At the r2SCAN meta-GGA level, Cu₆O₈Pt (C2/m) shows an elastic shear modulus of 27 GPa and an E of 72 GPa.
At the r2SCAN meta-GGA level, Al₇Cu₁₆Nd₆ (Fm-3m) shows a bulk elastic modulus of 89 GPa.
According to r²SCAN+rVV10, against HSE06's band edges, interstitial H in kesterite Cu2CdGeS4 (I-4) has a donor ionization energy of 0.49 eV, an acceptor ionization energy of 1.18 eV, a deepest defect level measured from the nearest band edge of 0.49 eV and a formation energy of interstitial H⁺ with the Fermi level at the valence band maximum of 0.85 eV.
At the evGW0 level, GeNa₂O₃ (Cmc2₁) shows a calculated band-gap energy of 6.75 eV.
At the r2SCAN meta-GGA level, Fe₁₂Ga₆W₇ (R-3m) shows a cell volume per atom of 13.7 Å^3/atom.
According to HSE06 hybrid DFT, CaNaSb (F-43m) has a calculated direct gap Eg^dir of 2.53 eV and a calculated energy gap including spin-orbit interaction of 2.06 eV.
According to r2SCAN meta-GGA, Sc3Ti2Ge3 (Pnma) has a magnetic moment per atom of 0.33 μ_B/atom.
At the r2SCAN meta-GGA level, LiO₃₀Ti₁₂Zn₅ (Cm) (remark: the magnetic order is undecided) shows a highest magnetic moment on any atom of 0.51 μ_B, a net magnetization of 0.02 T and an energy of the lowest non-ferromagnetic order relative to the ferromagnetic state of 0.0 meV per magnetic atom.
At the DD-r²SCANH with spin-orbit coupling level, AlLaP₂ (Pnma) shows a minimum direct energy gap less the fundamental gap with the dielectric-dependent hybrid DD-r²SCANH of 0.26 eV.
According to the study of a defect (r²SCAN, against HSE06's band edges), a Br-for-Se substitution (BrSe) in Cd₄SSe₃ (I-42m) has a ΔEf of the defect at midgap under optimal growth conditions for its formation of -0.41 eV.
According to r2SCAN meta-GGA, Cu₃Hf₂Pt₂Sc₃Sn₅ (C2) has an elastic shear modulus of 66 GPa and an E of 165 GPa.
At the r²SCAN+rVV10 level, Br₂NbSe₂(001) (C2/m) (against: TiO2) shows a semilocal IP of 5.39 eV and an electron affinity χ from a semilocal functional of 4.26 eV.
At the r2SCAN meta-GGA level, NiSn₆Y₂(131) (Cmmm) (nonmagnetic calculation) shows a surface formation energy of 0.88 J m-2.
At the r2SCAN meta-GGA level, AlCaCu(011) (Imma) shows a surface formation energy of 0.93 J m-2.
At the r2SCAN meta-GGA level, AcNO₂Zr (Pna2₁) shows a bulk elastic modulus of 170 GPa.
At the r2SCAN meta-GGA level, Nb₅O₁₃Rb (Immm) shows a cell volume per atom of 15.9 Å^3/atom.
At the r2SCAN meta-GGA level, NaAg3Bi3AuCr16O56 (I4) shows a magnetic moment per atom of 0.00 μ_B/atom.
According to the study of doping limits (r²SCAN, against HSE06's band edges), BeSe₂Zn (Pna2₁) has a p-type doping limit above the VBM of -0.62 eV and a CBM energy minus n-type Fermi-level pinning energy of 0.96 eV.
According to r2SCAN meta-GGA, SSeZr₂ (P4₂/n) has a ΔHf of -1.32 eV per atom.
At the r2SCAN meta-GGA level, Co₂GaGeSc₄(312) (P4/mmm) shows a surface formation energy of 1.67 J m-2.
At the a learned potential, on a structure that the potential relaxed and DFT didn't level, C₁₁Sc₉Ti₂V₂ (P-1) shows a mean atomic volume of the structure optimised with a machine-learned potential and not with DFT of 12.80 Å^3/atom, a MLFF formation energy E_form of the MLFF-optimised structure without DFT re-optimisation of -0.586 eV per atom and a MLP-predicted formation energy with respect to competing phases for a structure relaxed by the MLP only, without DFT of 89 meV atom⁻¹.
According to r2SCAN meta-GGA, Ca3MgCdO5 (P1) has a cell volume per atom of 12.7 Å^3/atom.
In the lab, Ca2O4Sn (Pbam) shows a volume of 13.02 Å³/atom (diffraction). According to HSEsol, Ca₂O₄Sn (Pbam) has a cell volume per atom of 12.7 Å^3/atom.
At the HSE06 hybrid DFT level, O₁₂Ti₅Zn₂ (C2/m) shows a calculated direct gap Eg^dir of 4.35 eV.
At the r2SCAN meta-GGA level, Li2Tl2GeS4 (C222) shows an ε∞ (r2SCAN) of 5.12.
According to r2SCAN meta-GGA, Al₂Ga₃Sc (P-3m1) has a density of 5.04 g/cc, a cohesive energy of 3.57 eV per atom and an electronic density of states at the Fermi level N(EF) of 0.50 per eV per atom.
According to r2SCAN meta-GGA, Cu₂Mg₁₂Zn₇(0001) (P-3) has a surface formation energy of 0.59 J m-2.
According to r2SCAN meta-GGA, Be₃N₄Ta₂ (P6₃/mmc) has a ΔHf of -1.16 eV per atom.
At the r²SCAN+rVV10 level, BeP₄Si₂Zn (I-4) shows a bulk elastic modulus of 99 GPa.
According to r2SCAN meta-GGA, Ba₃Cs₂Mn₂Mo₃O₂₀ (I-4) has a percentage area of the main crystallographic form in the equilibrium habit of 67 %, a Wulff shape flatness of 4.59, an elongation of the equilibrium morphology of 1 and an energy of formation for a particle 5 nanometres in size of -2.234 eV per atom.
At the r2SCAN meta-GGA level, CuGdKO₆W (P2₁) shows a density of 6.82 g/cc, an energy relative to competing phases of 53 meV atom⁻¹ and a cohesive energy of 5.77 eV per atom.
According to r2SCAN meta-GGA, AlSiC2 (P-3m1) has a magnetic moment per atom of 0.00 μ_B/atom.